{"compound": "TiO2", "space_group": "C2221, no. 20", "experiment": "TiO2 (P42/mnm): volume = 10.39 Å³/atom (300 K, diffraction)", "method": "PBE", "volume per atom [Å3/atom]": 25}
{"compound": "PbSnO2", "system": "ultrathin sheet, +0.8% in-plane biaxial strain", "method": "WC", "electron affinity [eV]": 2.0}
{"compound": "InCrO3", "space_group": "R3c, no. 161", "system": "(10-10) biaxial strain, ε = -1%", "method": "PBE", "lattice constant c [angstrom]": 13.72, "theoretical density [g cm⁻³]": 6.410, "avg. NN distance rNN [angstrom]": 2.010, "distance from oxygen to the closest atom in its first coordination shell [angstrom]": 1.976, "distance from oxygen to the furthest atom in its first coordination sphere [angstrom]": 2.299, "lattice strain perpendicular to the (10-10) planes [%]": 0.859}
{"compound": "CdNaO2", "space_group": "P4/mmm", "method": "MACE-MPA-0 (machine-learned potential)", "volume per atom [Å3/atom]": 13}
{"compound": "Sr2MnMoO6", "space_group": "Fm-3m, no. 225", "system": "at a pressure of 4.5 GPa", "method": "PBEsol", "remark": "doubtful", "total magnetic moment per atom [μ_B/atom]": 0.2}
{"compound": "Zr2Mo5CrN8", "space_group": "P2/m, no. 10", "system": "(001) biaxial strain, ε = +3.6%", "method": "PBEsol", "remark": "doubtful", "maximum local spin moment [Bohr magnetons]": 1.732, "strain energy per atom [meV atom⁻¹]": 43.99}
{"compound": "PtPdSi", "space_group": "F-43m, no. 216", "system": "(001) biaxial strain, ε = +1.5%", "method": "PBEsol", "electronic density of states near the Fermi level (within about 0.2 eV) [states/eV per atom]": 0.410, "average Fermi velocity [10⁵ m/s]": 7.149, "mean in-plane stress σ∥ (positive = tensile) [GPa]": 2.880}
{"compound": "ordered InP0.25Sb0.75", "space_group": "P-4m2, no. 115", "method": "SevenNet-l3i5 (machine-learned potential)", "minimum optical phonon frequency ω_min at the Γ point (imaginary modes negative) [cm⁻¹]": 32.14}
{"compound": "ordered Si1.5Ge0.5C", "space_group": "P3m1, no. 156", "system": "at a pressure of 20 GPa", "method": "PBEsol", "electronic density of states near the Fermi level (within about 0.4 eV) [states/eV per atom]": 0.164}
{"compound": "HfNb2N3", "space_group": "P2/m, no. 10", "system": "at a pressure of 15 GPa", "method": "PET-OMat-S (machine-learned potential)", "volume per atom [Å3/atom]": 11}
{"compound": "NaLaHf2O6", "space_group": "I-42m", "method": "BLYP", "reciprocal of the direction-averaged inverse hole effective mass [m0]": 1.290}
{"compound": "Y3Sc2AlN6", "space_group": "P3m1, no. 156", "system": "-2.4% uniaxial deformation along [11-20]", "method": "PET-OMat-S (machine-learned potential)", "volume per atom [Å3/atom]": 12}